Task: estimate the r²SCAN+SOC result for MgLaSn (Fmmm, no. 69).
Answer: calculated VBM–CBM gap 0.00 eV

Task: estimate the SevenNet-0 (machine-learned potential) result for ZnAg (Fd-3m, no. 227).
Answer: volume 16.6 Å³/atom
As measured, ZnAg (Pm-3m) has a volume of 15.72 Å³/atom (diffraction).